Computed values

HSE06@PBE predicts that GaInS₂ [Pmn2₁, #31] has a calculated bandgap energy of 2.11 eV.

HSE06@PBE gives an atomically thin sheet of Janus SSeSn (3-layer slab) a calculated bandgap energy of 1.26 eV. In experiments on SSeSn (alloy, P-3m1), the band gap is 1.59 eV (nanostructure, diffuse reflectance).

HSE06 predicts that an atomically thin sheet of S₂Se₄W₃ has a calculated bandgap energy of 2.10 eV.

HSEsol gives an atomically thin sheet of GeSe a calculated bandgap energy of 1.56 eV.

PBEsol0 gives CdHg₃S₄ [P-43m, #215] a calculated bandgap energy of 1.27 eV.

PBE predicts that the (010) surface plane of Na₂O₂Pt [Immm, #71] (4.6 Å thick) has a calculated bandgap energy of 0.16 eV.

B3LYP predicts that the (11-20) surface of In3P2As [P3m1] (4.3 Å film) has a calculated bandgap energy of 2.73 eV.

LAK predicts that LaLuAl2O6 [Imm2] has a calculated bandgap energy of 5.12 eV.

HSEsol predicts that La₄N₂Se₃ [Pnnm, #58] has a calculated bandgap energy of 1.84 eV.

LDA predicts that MgSe₂Sr [P4/mmm, #123] has a calculated bandgap energy of 0.88 eV.

PW91 predicts that the (001) surface of RhSn [P213] (7.6 Å film) has a calculated bandgap energy of 0.00 eV.

r²SCAN+rVV10 predicts that the (110) surface plane of rutile O₂Rh (12.7 Å thick) has a calculated bandgap energy of 0.00 eV.